First-principles data

r2SCAN+rVV10 gives AgAsSe3 in C2, no. 5 a formation energy of -0.08 eV per atom.
r2SCAN+rVV10 gives Bi2HfS5 in Pnma (no spin) a formation energy of -0.93 eV per atom.
r2SCAN+rVV10 gives YBC in Cmcm a magnetic moment of 0.00 μB per atom.
r2SCAN+U gives Fe4Mo2O9 in P-1 a shear modulus of 80 GPa and a Young's modulus of 212 GPa.
r2SCAN predicts that SrMo2O6 in P-1, no. 2 has a formation energy of -2.51 eV per atom.
r2SCAN predicts that SrNiC in C2/m, no. 12 has a volume of 18.4 Å³ per atom.
r2SCAN gives Ca3LaGaSb4 in Cmcm, no. 63 a formation energy of -1.08 eV per atom.
r2SCAN predicts that Ag2Mg2SiO5 in Ibam, no. 72 has a theoretical band gap of 1.31 eV.
r2SCAN+rVV10 gives Cu(OH)Br in Pbca, no. 61 a largest atomic moment of 0.62 μB, a magnetisation of 0.00 T and a lead of parallel spins over the best other order of -5 meV per magnetic atom.
PBEsol+DMFT at 600 K with a fixed double counting, paramagnetic predicts that CoPd5Te4 in C2 (double counting: fixed, bands: pbesol, kelvin: 600) has a paramagnet's gap by DMFT of 0.0 eV, a mass enhancement by DMFT of 1.40, an electronic heat capacity coefficient γ by DMFT, per formula unit of 18.6 mJ/(mol K²), a paramagnet's largest lasting local moment along one axis by DMFT of 0.60 μB and a largest instantaneous local moment along one axis by DMFT of 1.53 μB.
r2SCAN+U predicts that gillespite II (BaFeSi4O10) has a volume of 14.2 Å³ per atom. As measured, it has a volume of 13.62 Å³/atom (diffraction).
r2SCAN+rVV10 gives BiInO3 in P2_1/c, no. 14 a magnetic moment of 0.00 μB per atom.